Calculated properties

According to GW (G0W0 from PBE), 3R-MoS2 (R3m) (+2.25% biaxial strain in the (0001) plane, other dimensions held) has a calculated bandgap of 1.1 eV.
At the hybrid DFT (HSE06) level, a sheet of AsSbSeTe2 shows a calculated bandgap of 0.6 eV.
According to AM05, hafnium titanium sulfide (HfTiS4) (P-4m2) has a calculated bandgap of 0.2 eV.
At the GW (G0W0 from PBE) level, ScInN2 (R-3m) shows a calculated bandgap of 3.0 eV.
According to DFT-PBEsol, CsLiMoO4 (F-43m) has a calculated bandgap of 4.4 eV. As measured, CsLiMoO4 (F-43m) has an optical gap of 4.2 eV (single crystal, optical absorption edge).
At the rev-vdW-DF2 level, B2CSe (P3m1) (on the lattice of B2CS) (remark: doubtful: the gap is so narrow that the bands may be crossed or inverted) shows a calculated bandgap of 0.1 eV.
At the r²SCAN0 level, ScYBiAlO6 (R3) shows a calculated bandgap of 4.6 eV.
At the rVV10 level, CaGa2Al2 (C2/m) shows a calculated bandgap of 0.0 eV.
According to hybrid DFT (HSE06), magnesium zinc oxide (Mg2Zn5O7) (R3m) (at 16 GPa) has a calculated bandgap of 2.9 eV.
According to PBE+U, lead calcium titanium oxide (PbCaTi2O6) (P4/mmm) has a calculated bandgap of 2.5 eV.
At the PBEsol+D3(BJ) level, K5NaS3 (P-62m) shows a calculated bandgap of 1.4 eV.
At the DFT-PBE level, scandium gallium aluminum arsenide (Sc2GaAl2As5) (Imm2) shows a calculated bandgap of 1.1 eV.